## CsAgO (I4/mmm), at 6 GPa
PBEsol results
V/N: 21.8 Å³/atom
measured: CsAgO (I4/mmm) at ambient pressure: volume 26.96 Å³/atom (diffraction)

## Mo2K3O7Cl (P63/mmc)
PBEsol results
ΔE_f: -2.10 eV per atom